Calculated properties

Sb$_{2}$S$_{2}$Se (R$\bar{3}$m) by optB86b-vdW => K$_{0}$ 37 GPa
In$_{3}$BN$_{4}$ (P$\bar{4}$3m), under 9 GPa pressure by LDA (VWN) => DOS within ~0.2 eV of E$_{F}$ 0.032 states/eV per atom
TiGe$_{3}$C$_{4}$ (P3m1) by rSCAN => enthalpy of formation 0.22 eV per atom
LiIrS$_{2}$ (P3m1) by PBEsol => harmonic average of the effective mass of holes over crystal directions 0.944 m0, Voigt–Reuss–Hill shear modulus 20.44 GPa, Hill-averaged Young's modulus 56.35 GPa, stiffness matrix element C11 178.2 GPa, stiffness matrix element C12 69.77 GPa
fergusonite LuNbO$_{4}$, biaxial ε$_{∥}$ = +2%, (001) plane by HSE06 (remark: without LO-TO splitting) => highest Γ-point phonon frequency 822 cm^-1
BaPdP$_{2}$ (Cmcm) by PBEsol => DOS within ~0.2 eV of E$_{F}$ 0.341 states/eV per atom
Sr$_{2}$AgAu$_{4}$Sb$_{3}$ (P$\bar{4}$m2), keeping the Ba$_{2}$AgAu$_{4}$Sb$_{3}$ lattice by r2SCAN (remark: without LO-TO splitting) => highest Γ-point phonon frequency 163 cm^-1
RbNaZnS$_{2}$ (C2/c) by PET-OMat-S+D3(BJ) (machine-learned potential) => enthalpy of formation -1.11 eV per atom
ZnHg4SSe4 (Imm2), on the lattice of ZnCd4SSe4 by HISS => calculated lowest direct band-gap energy E$_{dir}$ 0.593 eV
In$_{3}$Al$_{2}$N$_{2}$P$_{3}$ (R3m), -1.2% [1$\bar{1}$00] uniaxial strain by HSE06 => calculated band-gap energy 0.00 eV
Rb$_{2}$InGaH$_{4}$ (Amm2), keeping the K$_{2}$InGaH$_{4}$ lattice by optB88-vdW => calculated band-gap energy 0.99 eV
W$_{2}$Se$_{3}$Te (P$\bar{6}$m2) by PET-OMAD-S+D3(BJ) (machine-learned potential) => softest optical mode frequency at q = 0 (negative if unstable) 20.09 cm^-1
anatase TiO$_{2}$ by LDA => V/N 11.1 Å³ per atom [measured: volume 11.36 Å³/atom (diffraction)]
BaPt3Ge2 (P6/mmm) by LDA (remark: doubtful) => DOS within ~0.2 eV of E$_{F}$ 0.609 states/eV per atom
RbCdPO$_{4}$ (I$\bar{4}$) by r²SCAN0 => calculated lowest direct band-gap energy E$_{dir}$ 6.220 eV
TiAsH (F$\bar{4}$3m) by BLYP => calculated band-gap energy 0.00 eV
Cs2PbCl2At2 (I4/mmm) by r2SCAN => V/N 45.7 Å³ per atom
Hf$_{3}$ZrIn$_{2}$ (P$\bar{3}$m1) by r2SCAN => mass density 10.90 g/cm3, mean nearest-neighbour (NN) spacing 2.929 Å, length of lattice vector a 5.005 Å, length of lattice vector c 6.012 Å, mean bond length at the Zr site for 11-fold coordination 3.212 Å, mean bond length at the Hf site for 11-fold coordination 3.143 Å
In$_{3}$BPSb$_{3}$ (R3m) by PBEsol => softest optical mode frequency at q = 0 (negative if unstable) 29.06 cm^-1
CsRbAu$_{2}$H$_{6}$ (I$\bar{4}$m2) by r²SCAN+D3(BJ) => harmonic average of the effective mass of holes over crystal directions 0.484 m0, highest zone-center phonon frequency of the computed cell 2008 cm^-1
Pb$_{3}$Sn$_{2}$SeTe$_{4}$ (I4mm), under 1.5 GPa pressure by PET-OMat-S (machine-learned potential) => V/N 32.3 Å³ per atom
Nb3In (Pm-3n), +0.5% biaxial strain in the (110) plane by HSE06 => calculated band-gap energy 0.00 eV [measured: unstrained Nb3In (Pm-3n): band gap 0 eV (a metal, no gap)]
K$_{2}$Li$_{4}$PSb (Pmm2) by PBEsol+D4 => calculated lowest direct band-gap energy E$_{dir}$ 0.800 eV
Zn3SSe2 (I-4m2), +2.4% biaxial strain in the (001) plane, other dimensions held by PBEsol+D3 => strain energy 10.48 meV/atom, avg. in-plane stress (+ = tension) 3.584 GPa
HgZn4Te4S (I-4) by DSH => calculated band-gap energy 1.98 eV
As$_{4}$S$_{5}$ (P2$_{1}$/m), under 2 GPa pressure by HSE06+D3(BJ) => calculated band-gap energy 2.06 eV
ScGa$_{4}$AlP$_{6}$ (P3m1) by PBEsol => harmonic average of the effective mass of holes over crystal directions 0.332 m0
Ca5P8 (C2/m) by r2SCAN => average P nearest-neighbor distance 2.161 Å
ScZn$_{3}$InO$_{6}$ (R3m) by r2SCAN (remark: without LO-TO splitting) => highest Γ-point phonon frequency 675 cm^-1
Sc$_{6}$YInO$_{12}$ (R$\bar{3}$) by HSE06 => calculated lowest direct band-gap energy E$_{dir}$ 6.157 eV
TaTiN2 (P321) by WC (remark: doubtful: it includes the strain energy of another functional's geometry) => enthalpy of formation -1.45 eV per atom
Rh$_{8}$CoNi (P2/m) by PBEsol => net spin moment 0.29 μB per atom